- ZrCu2Zn intermetallic (Fm-3m, #225): mBEEF formation energy from the elements -0.3 eV/atom
- BiInSb2Se6 (Imm2, #44): HSE06 computed band-gap energy 0.0 eV
- HfTaO4 (I41md): HSE06 (remark: doubtful: the run may have ended in a false, metastable or unconverged electronic or spin state) near-Fermi-level density of states (DOS, window half-width ≈ 0.4 eV) 0.335 states/eV per atom
- AgTlS2 (silver thallium sulfide) (P-4m2, #115): RPA@r2SCAN formation energy from the elements -0.2 eV/atom
- Cu2CdGeSe2S2 (P1): SOGGA atomic volume 21 Å³/atom
- CsGaH4 (cesium gallium hydride) (F-43m, #216): vdW-DF-cx computed Eg^dir 4.910 eV
- YRhH6 (R-3m), on the lattice of LaRhH6: TASK computed Eg^dir 3.091 eV
- La2AgIn3 (P3m1), at 3 GPa: r²SCAN (remark: without LO-TO splitting) highest phonon wavenumber at q = 0 (without LO–TO splitting) 164 cm-1
- body-centered cubic V, initial structure: R-3m: PET-OMAD-S (machine-learned potential) elastic modulus C11 213.0 GPa, elastic modulus C12 136.4 GPa, elastic modulus C44 -6.26 GPa, total energy with respect to the body-centered cubic phase -0.26 meV atom⁻¹; vs measured: C11 228 GPa (single crystal, 300 K), C12 119 GPa (bcc), C44 42.6 GPa (single crystal, 300 K)
- Ta2RuAl3 intermetallic (R-3m, #166): r²SCAN phonon-limited basal-plane resistivity at room temperature 48.49 μΩ-cm, phonon resistivity ρph parallel to c at room temperature 62.18 μΩ-cm, λep 0.793, conduction-electron mean free path at room temperature 2.754 nm
- SrAgPdSi2 (strontium silver palladium silicide) (I-4m2, #119): HSE06 (remark: without LO-TO splitting) highest phonon wavenumber at q = 0 (without LO–TO splitting) 352 cm-1
- Hf2ZrSSe5 (Cm, #8), ε_biax = -2% in the (001) plane: rVV10 minimum optical phonon frequency ω_min at the Γ point (imaginary modes negative) 53.07 cm-1